CuMnO2 (C2/m): theory against experiment

Highest zone-center phonon (calculated without LO-TO splitting). Calculations give 683 cm⁻¹ with r2SCAN meta-GGA and 680 cm⁻¹ with r²SCAN+U. Experiment gives 688.7 cm⁻¹ (powder, Raman scattering) and 679 cm⁻¹ (powder, Raman scattering at room temperature).